formula & space group & system & method & E_f [eV atom⁻¹] & lab value \\
\hline
ZrCoGa & P-62m & - & r2SCAN & -0.53 & - \\
kotulskite (palladium monotelluride) & - & - & revTPSS & -0.33 & formation enthalpy -39 kJ/mol (298 K) \\
Ag2In2GeSe6 & Cc & - & r2SCAN+rVV10 & -0.45 & - \\
MgIn2O4 & Imma & - & HSE06 & -1.94 & - \\
CrTi3S8 & R-3m & - & r2SCAN+rVV10 & -1.30 & - \\
LiTa11Si24 & C2 & - & r2SCAN & -0.39 & - \\
Rb3(CO3)F & R-3c & - & r2SCAN & -2.12 & - \\
Ti2Nb3B6 & Amm2 & - & r2SCAN & -0.93 & - \\
GaHf6N3 & P21/m & - & LDA & -1.39 & - \\
ScMoO4 & P-1 & without spin polarization & r2SCAN & -2.81 & - \\
LaMg3Ag2 & P6/mmm & - & r2SCAN & -0.23 & - \\
ordered Mg0.25Hg0.5Cd0.25S & I-42m & - & HSEsol & -0.71 & - \\
SrZn2As2 & Pnma & - & r2SCAN+rVV10 & -0.79 & - \\
Nd6OsO12 & R-3 & - & r2SCAN & -3.17 & - \\
Zr3Al2 & P42/mnm & - & r2SCAN+rVV10 & -0.44 & formation enthalpy -245 kJ/mol (tetragonal Al2Zr3 type (tP20), 298 K, solution calorimetry in liquid Al) \\
icosahedral boron arsenide (B6As) & - & - & r2SCAN & -0.21 & - \\
Fe4Ga2O9 & Cc & - & r2SCAN+U & -1.84 & - \\
ordered ZnSe0.75S0.25 & P-43m & - & r2SCAN+rVV10 & -0.86 & - \\
AgMoO2(PO4) & P21/c & - & r2SCAN & -1.91 & - \\
LaIr3Ga2 & P6/mmm & - & r2SCAN & -0.75 & - \\
Sr16CrSi7O32 & P1 & - & r2SCAN0 & -3.26 & - \\
YHf3N4 & Pm-3m & - & r2SCAN+rVV10 & -1.94 & - \\
ZnFe2O4 & Imma & - & r2SCAN+U & -1.68 & ZnFe2O4 (Fd-3m): formation enthalpy -281.7 kcal/mol (298 K) \\
Hg3BeTe4 & P-43m & - & HSE06+D3 & -0.23 & - \\